ZnGa3Ca2 in Cm; r²SCAN+D3(BJ); V/N 20.3 Å³ per atom
Pb5S2Se2Te in R3m, -2% uniaxial strain along [0001]; DFT (PBEsol); V/N 28.0 Å³ per atom
SnCo2Si2 in P-3m1; r2SCAN meta-GGA; V/N 13.8 Å³ per atom
RbPS3 in Immm; SevenNet-0 (machine-learned potential); V/N 30.8 Å³ per atom
AlIn2Zr in I4/mmm; SCAN+rVV10; V/N 20.3 Å³ per atom
Ti2B in R3m; DFT (PBEsol); V/N 12.9 Å³ per atom
ordered PbGe0.5Si0.5 in I2_12_12_1; DFT (PBEsol); V/N 30.1 Å³ per atom
ZrSnSe4 in P-1; vdW-DF2; V/N 29.4 Å³ per atom
Pb3Sn2S3Se2 in R3m, at 2 GPa; HSE06 hybrid DFT; V/N 26.1 Å³ per atom
In3Sc6PN2 in C2/m; r2SCAN meta-GGA; V/N 18.7 Å³ per atom
SnZnCd in P6_3mc; DFT-LDA; V/N 21.6 Å³ per atom
Zn4CdSe2Te3 in R3m; rMS-RPBEl; V/N 28.0 Å³ per atom
AlIn2BAs4 in Amm2, +2.25% biaxial strain in the (001) plane; r²SCAN+rVV10; V/N 23.3 Å³ per atom
AlCuCo2 in Fm-3m; revTPSS; V/N 11.0 Å³ per atom
HgNa2GeTeSSe2 in P1; PET-OMAD-S (machine-learned potential); V/N 26.7 Å³ per atom
Ge7C in Amm2, -0.8% biaxial strain in the (001) plane; r2SCAN meta-GGA; V/N 19.8 Å³ per atom
ordered Ge0.625Si0.375 in Cm, +1% biaxial strain in the (010) plane; DFT (PBEsol); V/N 22.0 Å³ per atom
RhMo2Nb3 in P4/mmm; PET-MAD-S 1.6 (machine-learned potential); V/N 16.5 Å³ per atom
RbCs3N6Cl2 in P4; r2SCAN meta-GGA; V/N 25.4 Å³ per atom
Pb4HgS3Se2 in I4mm; optB86b-vdW; V/N 26.4 Å³ per atom
CsNO2 in Imm2; vdW-DF3-opt2; V/N 24.7 Å³ per atom
MoTiC in Pmn2_1; PET-OMAD-S (machine-learned potential); V/N 12.2 Å³ per atom
chromium(III) selenide (Cr2Se3) in R-3c; DFT (PBEsol); V/N 19.1 Å³ per atom [experiment: Cr2Se3 (R-3): volume 19.49 Å³/atom (diffraction)]
HfCr5Ga2 in P-4m2; DFT (PBEsol); V/N 12.9 Å³ per atom
zinc blende cupric oxide, -1.2% uniaxial strain along [110]; r2SCAN meta-GGA; V/N 11.1 Å³ per atom [experiment: unstrained CuO (C2/c): volume 10.13 Å³/atom (diffraction)]
Pb5SSe3Te in I4mm, -1.5% uniaxial strain along [001]; DFT-LDA; V/N 27.9 Å³ per atom
Sn2Mg2Se3Te in Cm, -3% biaxial strain in the (100) plane; r2SCAN meta-GGA; V/N 24.9 Å³ per atom
SrCu2O2 in I41/amd, -1% uniaxial strain along [001]; rigid-ion Morse (force field) (remark: doubtful: it relaxed to a cell whose proportions differ from the given one's by over 8%); V/N 13.6 Å³ per atom
Te3SeO8 in C2; r2SCAN meta-GGA; V/N 14.8 Å³ per atom [experiment: Te3SeO8 (P-1): volume 14.64 Å³/atom (diffraction)]
Bi3SbO2S4 in Cm; r2SCAN meta-GGA; V/N 22.8 Å³ per atom
CoPt3 in Pm-3m; HSE06 hybrid DFT; V/N 14.7 Å³ per atom [experiment: volume 14.06 Å³/atom (diffraction)]
silver indium telluride (AgInTe2) in I-42m, -1% biaxial strain in the (110) plane; DFT (PBEsol); V/N 32.3 Å³ per atom [experiment: unstrained AgInTe2 (I-42d): volume 33.02 Å³/atom (diffraction)]